Computed values

PbGeTe4 in No. 97 | OFR2 | formation energy -0.04 eV per atom
IrSbSe in Pmn21 | r2SCAN meta-GGA | formation energy -0.52 eV per atom
Ir4Sb3AsSe4 in No. 146 | N12 | formation energy -0.44 eV per atom
AuInPd2 in No. 99 | r2SCAN meta-GGA | formation energy -0.32 eV per atom
HfSi3O8 in No. 71 | DFT (PBEsol) | formation energy -2.87 eV per atom
SrPt2SiAl in I-4m2 | LAK | formation energy -0.98 eV per atom
CaHgIn2F10 in No. 2 | SevenNet-0 (machine-learned potential) | formation energy -2.50 eV per atom
In2Sc2AlN5 in R3m | r2SCAN meta-GGA | formation energy -1.06 eV per atom
Zr2Co3Al in No. 166 | HSE06 hybrid DFT | formation energy -0.09 eV per atom
Ba2InAuAs2 in No. 187 | r2SCAN meta-GGA | formation energy -0.89 eV per atom
CuAu in No. 191 | optB86b-vdW | formation energy 0.12 eV per atom [experiment: CuAu (CuAu I, P4/mmm): formation enthalpy = -17.9 kJ/mol (298 K)]
NaAuC2 in No. 123 | SCAN (remark: doubtful: it includes the strain energy of another functional's geometry) | formation energy 0.17 eV per atom
ordered Ga0.5Al0.5P0.25As0.75 in No. 38 | DFT (PBEsol) | formation energy -0.40 eV per atom
NbMo3 in No. 123 | DFT (PBEsol) | formation energy -0.08 eV per atom
ordered Cd0.25Hg0.25Zn0.5S in No. 160 | PET-MAD-S 1.6+D3(BJ) (machine-learned potential) | formation energy -0.77 eV per atom
AuAg in No. 227 | r2SCAN meta-GGA | formation energy -0.06 eV per atom [experiment: Ag0.5Au0.5 (alloy, Fm-3m): formation enthalpy = -0.95 kcal/mol, or -0.0412 eV/atom (solid solution)]
IrCuAl4 in No. 166 | MACE-MPA-0 (machine-learned potential) | formation energy -0.46 eV per atom
Nb4ZnAlC2 in P-6m2 | SevenNet-0 (machine-learned potential) | formation energy -0.49 eV per atom
WPtS3Se in No. 156 | r2SCAN+SOC (remark: doubtful: it includes the strain energy of another functional's geometry) | formation energy -0.43 eV per atom
InAlB2SbP3 in No. 25 | DFT (PBEsol) | formation energy 0.04 eV per atom
ScZr4Cd in No. 65 | AM05 (remark: doubtful: it includes the strain energy of another functional's geometry) | formation energy -0.06 eV per atom
argutite (germanium dioxide) | RPA@r2SCAN | formation energy -1.88 eV per atom [experiment: formation enthalpy = -138.6 kcal/mol (tetragonal, 298 K)]
CaSc2Rh3 in P4/mmm | DFT (PBEsol) | formation energy -0.77 eV per atom
Cu3SbS4 in P-43m | optPBE-vdW | formation energy -0.33 eV per atom [experiment: Cu3SbS4 (I-42m): formation enthalpy = -248 kJ/mol (powder, 298 K, EMF)]